DFT results

Within r2SCAN+D3(BJ), Sb2SSe2 (R3m, #160) is found to have a formation enthalpy of -0.27 eV atom⁻¹.
Within r2SCAN+D3(BJ), CuSnZn2O4 (Imm2, #44) (at 8 gigapascals) is found to have a DOS within ~0.2 eV of EF of 0.382 states/eV per atom.
ordered Zn0.6Cd0.2Hg0.2Se0.2Te0.8 (Pm, #6) (uniaxial strain ε = +1.5% along [010]) was studied in OFR2 (remark: doubtful: the gap is so narrow that the bands may be crossed or inverted), where its computed energy gap equals 0.12 eV.
C18H10Cl2 (P-1) (at 3 GPa) was studied in rVV10, where its volume per atom equals 9.1 Å³ per atom. Measurements on C18H10Cl2 (P-1) at ambient pressure find a volume of 10.80 Å³/atom (293 K, diffraction).